Computed values

formula & space group & system & functional & remark & theoretical band gap [eV] & observed \\
\hline
monoclinic PdNb$_2$Se$_6$ & C2/m, No. 12 & -0.5% (100) biaxial strain & r2SCAN+D3(BJ) & - & 0.00 & - \\
TiSi2-type RuAl$_2$ & - & +1% (001) biaxial strain & HSE12 & - & 0.86 & unstrained RuAl2 (Fddd): band gap = 0.3 eV (polycrystal, 95% dense, Arrhenius fit of resistivity above 500 K) \\
orthorhombic Li$_7$Cu & Pmmm, No. 47 & - & MS-PBEl & - & 0.00 & - \\
monoclinic HfTa$_2$Se$_4$ & C2/m, No. 12 & - & SCAN & - & 0.00 & - \\
trigonal Cd$_4$SnSiO$_8$ & P3m1, No. 156 & - & DFT-PBEsol & - & 0.75 & - \\
tetragonal tungsten digermanide & I4/mmm, No. 139 & +1.2% (001) biaxial strain & hybrid DFT (HSE06) & - & 0.00 & - \\
trigonal Rb$_2$Ge$_2$PAs & P3m1, No. 156 & - & HSE12s & - & 0.96 & - \\
Pt5PdS12 & C2/m & +0.8% uniaxial strain along [100] & CAM-B3LYP & - & 3.60 & - \\
HfZr3Co4Ni4In4 & P-43m & - & hybrid DFT (HSE06) & - & 0.00 & - \\
triclinic Pt$_2$NiPdSe$_8$ & P$\bar{1}$, No. 2 & - & hybrid DFT (HSE06) & - & 0.00 & - \\
36H-silicon carbide & - & -2.25% (0001) biaxial strain & DD-PBE0 & doubtful: the cell may not be fully relaxed & 2.59 & unstrained SiC (2H, P63mc): band gap = 3.33 eV \\
tetragonal In$_2$B$_3$N$_5$ & I$\bar{4}$m2, No. 119 & - & DFT (r2SCAN) & - & 0.91 & - \\
tetragonal Ta$_3$Sb$_4$ & I4/mmm, No. 139 & - & MS2 & - & 0.00 & - \\
orthorhombic TaNb$_2$W$_5$ & Fmmm, No. 69 & - & WC & - & 0.00 & - \\
tetragonal SrCaNi$_8$Sn$_4$ & I422, No. 97 & - & hybrid DFT (HSE06) & - & 0.00 & - \\
rhombohedral Al$_5$N$_2$P$_2$Sb & R3m, No. 160 & using the Ga$_5$N$_2$P$_2$Sb cell parameters & DFT-PBEsol & - & 0.00 & - \\
trigonal CaBSbO$_5$ & P3$_1$21, No. 152 & - & mTASK & - & 3.08 & - \\
Pd2Cd & P63/mmc & - & rSCAN & - & 0.00 & - \\
tetragonal Sn$_4$SSe$_2$Te & I$\bar{4}$m2, No. 119 & - & hybrid DFT (HSE06) & - & 0.00 & - \\
InBi & P4/mmm & at 1 GPa & hybrid DFT (HSE06) & - & 0.00 & - \\
ZrPt2S6 & C2/m & -1.5% uniaxial strain along [010] & CAM-B3LYP & - & 4.75 & - \\
rhombohedral Ca$_2$PtNi$_3$ & R$\bar{3}$m, No. 166 & - & WC & - & 0.00 & - \\
tetragonal TaTi & P4/nmm, No. 129 & +3% (100) biaxial strain & hybrid DFT (HSE06) & - & 0.00 & - \\
hexagonal barium sulphide & P6$_3$/mmc, No. 194 & - & DFT-PBEsol & - & 1.76 & BaS (Fm-3m): band gap = 3.78 eV \\
inverse perovskite Ti$_3$InN & - & +1% (001) biaxial strain & SOGGA & - & 0.00 & - \\
C2Cl4N3P & Cmcm & - & HLE17 & - & 4.00 & - \\
tetragonal Ba$_4$Zn$_6$TlInSn$_8$ & I$\bar{4}$2m, No. 121 & - & r2SCAN+SOC & - & 0.00 & - \\
RuPdSi4 & R-3m & - & SCAN+rVV10 & - & 0.00 & - \\
monoclinic CuSn$_2$Bi & P2$_1$/m, No. 11 & using the AgSn$_2$Bi cell parameters & DFT (r2SCAN) & - & 0.00 & - \\
tetragonal Be$_2$Cd$_3$SSe$_4$ & I$\bar{4}$m2, No. 119 & +1.5% (001) biaxial strain & mBJ & - & 2.22 & - \\
tetragonal La$_2$SiO$_2$ & I4/mmm, No. 139 & - & hybrid DFT (HSE06) & - & 0.00 & - \\
orthorhombic MnFe$_3$C$_4$ & Pmm2, No. 25 & - & DFT (LDA) & - & 0.00 & - \\